Calculated properties

RPBE run on ordered Hf0.5Zr0.5O2 (Pc, No. 7), (010) facet, 5.3 Å thick layer finished: calculated E_gap = 4.00 eV
PBE0@PBE run on In2GaPAs2 (Cm, No. 8), (010) facet, 4.2 Å thick layer finished: calculated E_gap = 2.97 eV
PBE0 run on diamond cubic Si (Fd-3m) finished: calculated E_gap = 1.93 eV; vs measured: band gap 1.09 eV (cubic, 300 K)
DFT (PBE) run on ordered Ge0.75Si0.25 (R3m, No. 160), (11-20) facet, H-capped slab of thickness 8.0 Å finished: calculated E_gap = 1.12 eV
optB88-vdW run on TiTaSi4 (C2/m, No. 12) finished: calculated E_gap = 0.00 eV
DFT (PBE) run on MoSiC2 (P3m1, No. 156), (11-20) facet, 7.8 Å thick layer finished: calculated E_gap = 0.00 eV
DFT-LDA run on Li8Cd4Sn3Pd (Pm-3m) finished: calculated E_gap = 0.00 eV
DFT (PBEsol) run on BAlN2, (11-20)-oriented film, ≈9-Å-thick layer with the outermost Al substituted by Sc, indices in the ordered crystal's lattice basis finished: calculated E_gap = 2.12 eV
WC run on TaVRu2 (P4/mmm, No. 123), (110) facet, 10.3 Å thick layer finished: calculated E_gap = 0.00 eV
revTPSS run on Ag3SbO4 (P-43n) finished: calculated E_gap = 0.00 eV
DFT-LDA run on TiCl4 (C2/c, No. 15) finished: calculated E_gap = 2.22 eV
optB88-vdW run on BaAlSi (P-6m2, No. 187) finished: calculated E_gap = 0.00 eV
HSE06 hybrid DFT run on Hf3S5Se, atomically thin sheet finished: calculated E_gap = 1.87 eV
r2SCAN+rVV10 run on beta-MoTe2, atomically thin sheet, 1-layer finished: calculated E_gap = 0.00 eV; vs measured: MoTe2 (P21/m): band gap 0.01 eV (film, 1 layer, Arrhenius fit of resistance near charge neutrality)
WC run on zinc-blende InSb (F-43m), (110) surface, 13.8 Å film finished: calculated E_gap = 0.50 eV; vs measured: bulk InSb (zincblende, F-43m): band gap 0.17 eV (300 K)
DFT (PBE) run on Sc2GaN3 (Immm, No. 71), (010) facet, 8.9 Å thick layer finished: calculated E_gap = 0.94 eV
r2SCANh run on BaSr2Ti3O9 (P3m1) finished: calculated E_gap = 3.40 eV
r2SCAN meta-GGA run on WTiO4 (Cmmm, No. 65), (010) facet, 3.4 Å thick layer finished: calculated E_gap = 0.00 eV
GW (G₀W₀@PBE) run on ordered Ga0.5Al1.5O3 (R3, No. 146) finished: calculated E_gap = 7.36 eV; vs measured: Ga0.5Al1.5O3 (alloy, R-3c): band gap 7.88 eV (film, XPS energy-loss onset)
r2SCAN+rVV10 run on As, (11-20) film, about 10 Å thick, with P for the outermost As finished: calculated E_gap = 0.00 eV
HSE06@PBE run on α-PbO2-type SnO2 (Pbcn, No. 60), (001) facet, 7.9 Å thick layer finished: calculated E_gap = 2.16 eV; vs measured: SnO2 (Pbcn): band gap 3.74 eV (film, optical transmission)
DFT (PBEsol) run on half-Heusler ZrCoBi, (110) facet, 8.8 Å thick layer finished: calculated E_gap = 0.26 eV
r2SCAN+D3(BJ)-ATM run on Cu2InAlO4 (P-3m1, No. 164), (10-10) facet, 8.0 Å thick layer finished: calculated E_gap = 0.65 eV
HSE06 hybrid DFT run on KHS (P21/m, No. 11), (100) facet, 8.4 Å thick layer finished: calculated E_gap = 3.99 eV
HSE06 hybrid DFT run on ZnTe, (110) facet, 8.7 Å thick layer finished: calculated E_gap = 2.62 eV; vs measured: bulk ZnTe (F-43m): band gap 2.26 eV
HSE06@PBE run on tetragonal AgGaS2, (110) facet, 5.9 Å thick layer finished: calculated E_gap = 2.69 eV; vs measured: bulk AgGaS2 (chalcopyrite, I-42d): band gap 2.55 eV
HSE06 hybrid DFT run on ZrTiO4 (P2/c), (001) surface, 7.6 Å film finished: calculated E_gap = 4.04 eV; vs measured: bulk ZrTiO4 (alloy, Pbcn): band gap 3.65 eV (diffuse reflectance at room temperature)
DFT (PBEsol) run on YNbO4 (P2/c) finished: calculated E_gap = 3.37 eV; vs measured: YNbO4 (C2/c): band gap 4.1 eV
HSE06 hybrid DFT run on ordered Sn0.5Si0.5C (P63mc, No. 186), (11-20) facet, 8.4 Å thick layer finished: calculated E_gap = 1.10 eV
DFT (PBEsol) run on AlB2-type TaB2, (11-20) facet, 9.3 Å thick layer finished: calculated E_gap = 0.00 eV; vs measured: bulk TaB2 (P6/mmm): band gap 0 eV (metallic, no gap)
r2SCAN meta-GGA run on Al3P2As (P3m1, No. 156), (11-20) facet, 9.8 Å thick layer finished: calculated E_gap = 1.20 eV
PBE+D3(BJ) run on MoPBr (P63mc, No. 186), atomically thin sheet, 1-layer finished: calculated E_gap = 0.28 eV